As measured, CaZnGe2O6 (C2/c) has a volume of 12.01 Å³/atom (298 K, diffraction). DFT-PBE predicts that CaZnGe2O6 (P4/mmm) has a volume of 11 Å³/atom. DFT-r2SCAN predicts that HfVNb₂N₄ (P2/m) (ε_biax = +1.6% in the (100) plane) has a volume of 11 Å³/atom. DFT-PBEsol gives In₂Ga₃AlP₆ (Cm) (at a pressure of 6 GPa) a volume of 19 Å³/atom. MACE-MPA-0 (machine-learned potential) gives La₂TiGaO₆ (P4/mmm) a volume of 12 Å³/atom. rSCAN gives lithium aluminum tetrafluoride (LiAlF₄) (P4̄3m) a volume of 11 Å³/atom. PET-OMat-S (machine-learned potential) predicts that FeCo2Ni (P4mm) has a volume of 11 Å³/atom. In the lab, TaVO5 (Pnma) shows a volume of 16.19 Å³/atom (diffraction). SevenNet-0 (machine-learned potential) predicts that TaVO₅ (I4mm) has a volume of 18 Å³/atom. When CdTe (F-43m) at ambient pressure is measured, the volume is 34.01 Å³/atom (diffraction). PET-OMat-S+D3(BJ) (machine-learned potential) predicts that wurtzite cadmium(II) telluride (at a pressure of 0.5 GPa) has a volume of 34 Å³/atom. Experimentally, unstrained Te (P3221) has a volume of 33.77 Å³/atom (diffraction). PET-OMat-S+D3(BJ) (machine-learned potential) gives trigonal Te (P3121) (-3% biaxial strain in the (0001) plane) a volume of 32 Å³/atom. PET-OMat-S (machine-learned potential) gives MnPdNi₆ (P4/mmm) a volume of 12 Å³/atom. DFT-PBEsol predicts that YSc4GaN6 (Cm) (+1% biaxial strain in the (100) plane) has a volume of 12 Å³/atom. PET-OMat-S (machine-learned potential) predicts that MnFeNi₂ (Pmmm) (ε_biax = +1% in the (001) plane) (remark: doubtful: it relaxed to a cell whose proportions differ from the given one's by over 8%) has a volume of 12 Å³/atom. SevenNet-l3i5 (machine-learned potential) gives InGa2NAs2 (P3m1) a volume of 21 Å³/atom. rev-vdW-DF2 gives Mo2SeTe3 (P3m1) a volume of 24 Å³/atom. DFT-PBE predicts that PbGe (F-43m) (+1.5% biaxial strain in the (110) plane) has a volume of 34 Å³/atom. DFT-PBEsol gives ordered Ge₀.₁₂₅Si₀.₈₇₅C (P3m1) (under uniaxial strain of +2% in the [0001] direction) a volume of 11 Å³/atom. In experiments on unstrained NbTe2 (C2/m), the volume is 26.20 Å³/atom (diffraction). vdW-DF-C09 gives 1T-niobium(IV) telluride (P3̄m1) (ε_biax = +3% in the (0001) plane) a volume of 27 Å³/atom. DFT-PBE gives GaNbC₂ (P6₃mc) a volume of 14 Å³/atom. DFT-PBEsol gives TaRu₂Ag (Fm3̄m) (at a pressure of 15 GPa) a volume of 14 Å³/atom. PET-MAD-S 1.6+D3(BJ) (machine-learned potential) predicts that In5AlP6 (Pm) (+2% biaxial strain in the (001) plane) has a volume of 25 Å³/atom. SevenNet-l3i5 (machine-learned potential) gives Nb₄InC₃ (P6₃/mmc) a volume of 14 Å³/atom. PBE+D3(BJ) gives HfZrCl8 (P2) a volume of 27 Å³/atom. DFT-PBEsol predicts that Al₂RuFeO₆ (R3) (remark: doubtful) has a volume of 9 Å³/atom. PBE+U predicts that Eu₂FeGa₈ (P4/mmm) has a volume of 20 Å³/atom.